Simulation summary

- ZrNbFe$_4$ [F$\bar{4}$3m, #216]: r2SCAN meta-GGA mean atomic volume 14.3 A^3/atom
- HfTiCrMn$_3$ [R$\bar{3}$m, #166]: r2SCAN meta-GGA mean atomic volume 14.7 A^3/atom
- InAlN$_2$ [I$\bar{4}$2d, #122]: r2SCAN meta-GGA mean atomic volume 12.7 A^3/atom
- LaTiVO6 [Cm]: r2SCAN meta-GGA mean atomic volume 13.0 A^3/atom
- Ga$_3$TiO$_6$ [C2/m, #12]: r²SCAN+U+rVV10 mean atomic volume 12.4 A^3/atom
- ScMoFeRu$_3$Ga$_2$ [Cmme, #67]: DFT (PBEsol) mean atomic volume 13.9 A^3/atom
- GeIr$_2$O$_6$ [Pnma, #62], without spin polarization: r2SCAN meta-GGA mean atomic volume 10.5 A^3/atom
- hexagonal AuCrS2 [P63/mmc]: HSE06 hybrid DFT mean atomic volume 19.4 A^3/atom; vs measured: AuCrS2 (R3m): volume = 18.78 Å³/atom (diffraction)